Simulation summary

cesium sodium aluminum bromide (Cs2NaAlBr6) [Fm-3m, No. 225] was studied in PET-OMat-S (machine-learned potential), where its minimum optical phonon frequency ω_min at the Γ point (imaginary modes negative) equals 21.41 cm^-1.

calcium cobalt silicide (CaCo2Si2) [I4/mmm, No. 139] (uniaxially strained by +2% along [110]) was studied in r2SCAN, where its a equals 3.901 Å, its c lattice constant equals 9.815 Å, its calculated density equals 4.762 g/cc, its ⟨d_NN⟩ equals 2.413 Å, its minimum distance from Co to its nearest neighbors equals 2.259 Å and its first-shell Co bond distance (max.) equals 2.259 Å. In the lab, unstrained CaCo2Si2 (I4/mmm) shows a = 3.92, c = 9.92 Å.

PbCdSn2Te2Se2 [Pmmm] was studied in LDA, where its cell volume per atom equals 27.5 Å^3/atom.

Within PBEsol, tantalum titanium vanadium carbide (Ta2Ti3VC3) [P3m1, No. 156] is found to have a DOS near E_F (about ±0.2 eV) of 0.813 states/eV per atom.

Within PET-MAD-S 1.6 (machine-learned potential), SrGe3Si [I4mm, No. 107] (remark: without LO-TO splitting) is found to have a highest Γ-point phonon frequency of 273 cm^-1.

Ti3Nb3C4N2 [P4mm, No. 99] was studied in PBEsol, where its DOS near E_F (about ±0.4 eV) equals 0.369 states/eV per atom, its isotropic shear modulus μ (Hill approximation) equals 202.8 GPa, its VRH Young's modulus equals 497.1 GPa, its C11 equals 563.6 GPa, its C12 equals 226.0 GPa and its C13 equals 116.4 GPa.

Within r2SCAN, SnSi6C [P3m1, No. 156] is found to have a cell volume per atom of 19.2 Å^3/atom.

Within r2SCAN, silver aluminum disulfide (AgAlS2) [Pna21, No. 33] is found to have a cell volume per atom of 21.3 Å^3/atom. In experiments on AgAlS2 (P3m1), the volume is 18.14 Å³/atom (diffraction).

Within LAK, HgCd3Se2Te2 [Cmm2] is found to have a calculated smallest direct gap of 0.687 eV.

CaZnSi2N4 [I-4, No. 82] was studied in PBEsol, where its isotropic shear modulus μ (Hill approximation) equals 74.20 GPa, its VRH Young's modulus equals 193.0 GPa, its C11 equals 314.9 GPa, its C12 equals 100.5 GPa and its C13 equals 143.3 GPa.

lead mercury sulfide (Pb5HgS6) [P-3m1, No. 164] was studied in MGGAC, where its calculated band gap E_g equals 0.90 eV.

WMoCo2 intermetallic [Cmmm, No. 65] was studied in r2SCAN, where its DOS near E_F (about ±0.2 eV) equals 0.555 states/eV per atom, its orientationally averaged unscreened plasma frequency equals 6.569 eV and its direction-averaged resistivity scaling figure of merit (ρ_0λ) equals 7.582 10⁻¹⁶ Ω m².

palladium diselenide (PdSe2) [P21/c, No. 14] was studied in PBEsol (remark: doubtful: the cell's symmetry or starting geometry may have kept it from a lower structure), where its cell volume per atom equals 20.7 Å^3/atom. Measurements on PdSe2 (Pbca) find a volume of 21.20 Å³/atom (diffraction).

Ba2Ni2In intermetallic [R-3m, No. 166] (at 4 GPa) was studied in LDA, where its DOS near E_F (about ±0.2 eV) equals 1.042 states/eV per atom.

vanadium monoxide (VO) [P4/nmm, No. 129] (sheared by +2.25% between the [100] and [001] axes) was studied in PBEsol, where its ⟨d_NN⟩ equals 2.036 Å, its minimum distance from O to its nearest neighbors equals 2.036 Å and its first-shell O bond distance (max.) equals 2.118 Å.

Within PBEsol, K2RhO2F [P-3m1, No. 164] is found to have a C33 of 151.7 GPa, a C44 of 49.39 GPa, a Poisson's ratio from the Hill-averaged bulk and shear moduli of 0.258, an isotropic aggregate V_P of 6.006 km s⁻¹, an aggregate shear-wave velocity V_S of 3.432 km s⁻¹ and a Debye temperature from elastic wave velocities of 474.7 K.